[WC] HfZrN2 (P4/mmm), -3% biaxial strain in the (001) plane: density of states within about 0.2 eV of the Fermi level = 0.293 states/eV per atom, mean Fermi velocity = 10.31 10⁵ m/s
[PBEsol] Co3Au3Sn2 (R-3m, #166): density of states within about 0.2 eV of the Fermi level = 0.910 states/eV per atom, spin polarisation near the Fermi level = -55.41 %, largest spin moment on one atom = 1.636 μB
[PBEsol] HfMoN2 (P-6m2): density of states within about 0.2 eV of the Fermi level = 0.641 states/eV per atom
[PBE] ordered Ta0.5Nb0.5Mo (P2/m, #10), +3.6% strain along [100], no Poisson relaxation: density of states within about 0.2 eV of the Fermi level = 0.673 states/eV per atom, mean Fermi velocity = 5.999 10⁵ m/s
[PBE] TiTaCAl (R3m), +3% uniaxial strain along [11-20], other dimensions held: density of states within about 0.2 eV of the Fermi level = 0.371 states/eV per atom, mean Fermi velocity = 3.375 10⁵ m/s, energy relative to the unstrained cell = 12.36 meV/atom, uniaxial stress, positive in tension = 8.700 GPa
[RPBE] Ga2NAs (P3m1, #156): density of states within about 0.2 eV of the Fermi level = 0.148 states/eV per atom
[PBEsol] InBPAs (Pmm2, #25): density of states within about 0.2 eV of the Fermi level = 0.101 states/eV per atom, shear modulus (Hill average) = 42.15 GPa, Young's modulus (Hill average) = 109.4 GPa, Poisson's ratio (Hill average) = 0.297, Vickers hardness (empirical estimate) = 6.365 GPa, longitudinal speed of sound in a polycrystal = 5.336 km/s
[PBE] LiNiGa2 (Fm-3m): density of states within about 0.2 eV of the Fermi level = 0.265 states/eV per atom, mean Fermi velocity = 9.128 10⁵ m/s
[PBE] hcp Ru (P63/mmc), -2.4% biaxial strain in the (10-10) plane: density of states within about 0.2 eV of the Fermi level = 0.781 states/eV per atom, mean Fermi velocity = 6.875 10⁵ m/s, energy relative to the unstrained cell = 34.99 meV/atom, mean in-plane stress, positive in tension = -17.75 GPa
[WC] TiNbMoSi6 (P2): density of states within about 0.2 eV of the Fermi level = 0.339 states/eV per atom
[r2SCAN] BaTiGe (P4/nmm), +1.6% biaxial strain in the (001) plane: density of states within about 0.2 eV of the Fermi level = 1.195 states/eV per atom, energy relative to the unstrained cell = 3.800 meV/atom, mean in-plane stress, positive in tension = 1.215 GPa
[PBEsol] half-Heusler MnNiSb: density of states within about 0.2 eV of the Fermi level = 0.240 states/eV per atom, mean Fermi velocity = 8.179 10⁵ m/s, spin polarisation near the Fermi level = 93.31 %, largest spin moment on one atom = 3.618 μB; vs lab value: ordered moment = 3.85 μB (for Mn, XMCD sum rules)
[PBEsol] NiAs-type molybdenum mononitride (P63/mmc, #194), biaxially strained by +0.5% in the (0001) plane: density of states within about 0.2 eV of the Fermi level = 0.457 states/eV per atom, mean Fermi velocity = 7.043 10⁵ m/s, energy relative to the unstrained cell = 0.968 meV/atom, mean in-plane stress, positive in tension = 3.353 GPa
[LDA] ZrSiGe2 (Pmm2, #25) (remark: doubtful): density of states within about 0.2 eV of the Fermi level = 0.349 states/eV per atom, mean Fermi velocity = 6.198 10⁵ m/s
[PBEsol] NaS (Fm-3m), at 6 GPa: density of states within about 0.2 eV of the Fermi level = 1.532 states/eV per atom, mean Fermi velocity = 2.420 10⁵ m/s
[rev-vdW-DF2] MoSn2S6 (C2/m, #12), (001)-plane biaxial strain: -3.6%, cell clamped out of plane: density of states within about 0.2 eV of the Fermi level = 0.415 states/eV per atom, spin polarisation near the Fermi level = 29.03 %, largest spin moment on one atom = 0.460 μB, energy relative to the unstrained cell = 21.98 meV/atom, mean in-plane stress, positive in tension = -4.933 GPa
[PBE+D3(BJ)] Sn4PbGe3 (Pm), +0.75% shear strain between [010] and [001]: density of states within about 0.2 eV of the Fermi level = 0.096 states/eV per atom
[PBE] Sr2TiMnO6 (P4/mmm), +1.6% biaxial strain in the (001) plane, other dimensions held (remark: not the ground state; doubtful): density of states within about 0.2 eV of the Fermi level = 0.123 states/eV per atom, spin polarisation near the Fermi level = 43.22 %
[PBEsol] CoAg (P-6m2): density of states within about 0.2 eV of the Fermi level = 1.175 states/eV per atom, mean Fermi velocity = 3.026 10⁵ m/s, spin polarisation near the Fermi level = -74.45 %, largest spin moment on one atom = 1.806 μB
[LDA] ZrAl (P4/mmm, #123), +1.6% strain along [001], no Poisson relaxation: density of states within about 0.2 eV of the Fermi level = 0.757 states/eV per atom, mean Fermi velocity = 4.910 10⁵ m/s, energy relative to the unstrained cell = 2.383 meV/atom, uniaxial stress, positive in tension = 2.547 GPa
[PBE] Pb2ZrNbO6 (Fm-3m), +1.6% biaxial strain in the (001) plane: density of states within about 0.2 eV of the Fermi level = 0.365 states/eV per atom
[PBE] Ta2W2C3N (Fmm2, #42), (001)-plane biaxial strain: -4.5%, cell clamped out of plane: density of states within about 0.2 eV of the Fermi level = 0.333 states/eV per atom, energy relative to the unstrained cell = 137.4 meV/atom, mean in-plane stress, positive in tension = -49.56 GPa
[LDA] MoP2 (C2/m), +1.12% shear strain between [010] and [001]: density of states within about 0.2 eV of the Fermi level = 0.250 states/eV per atom
[PBE] TiSnS4 (P2/m), at 4 GPa: density of states within about 0.2 eV of the Fermi level = 0.162 states/eV per atom
[PBE+D3(BJ)] FeTaS4 (P-6m2, #187), biaxially strained by -1.5% in the (0001) plane (remark: doubtful): density of states within about 0.2 eV of the Fermi level = 0.621 states/eV per atom, largest spin moment on one atom = 1.478 μB, energy relative to the unstrained cell = 5.601 meV/atom
[PBE] KCuVN2 (P-4m2): density of states within about 0.2 eV of the Fermi level = 0.344 states/eV per atom, spin polarisation near the Fermi level = 60.31 %, largest spin moment on one atom = 0.914 μB
[PBE] MnP-type nickel monosilicide (Pnma, #62), biaxially strained by +2.4% in the (100) plane: density of states within about 0.2 eV of the Fermi level = 0.310 states/eV per atom, energy relative to the unstrained cell = 11.83 meV/atom, mean in-plane stress, positive in tension = 6.326 GPa
[PW91] PtTe (P63/mmc): density of states within about 0.2 eV of the Fermi level = 0.545 states/eV per atom, mean Fermi velocity = 6.662 10⁵ m/s
[LAK] AlSbP2Br2 (P2/m, #10), at p = 3 GPa: density of states within about 0.2 eV of the Fermi level = 0.192 states/eV per atom
[rVV10] TiSi2C3 (P3m1, #156): density of states within about 0.2 eV of the Fermi level = 0.389 states/eV per atom
[PBEsol] elemental antimony (Pm-3m, #221) (remark: doubtful): density of states within about 0.2 eV of the Fermi level = 0.476 states/eV per atom
[SCAN] Ba2CdGeO5 (Pmm2): density of states within about 0.2 eV of the Fermi level = 0.149 states/eV per atom